First-principles data

| crystal | space group | functional | remark | highest zone-center phonon frequency [cm-1] | lab value |
|---|---|---|---|---|---|
| rock-salt PbSe | Fm-3m | rVV10 | without LO-TO splitting | 42 | zone-centre TO phonon = 44 cm⁻¹ (NaCl type, 77 K) |
| cubic ZnSe | - | r²SCAN+D4 | without LO-TO splitting | 208 | highest zone-centre phonon = 205 cm⁻¹ (zinc blende, powder, 300 K, Raman scattering) |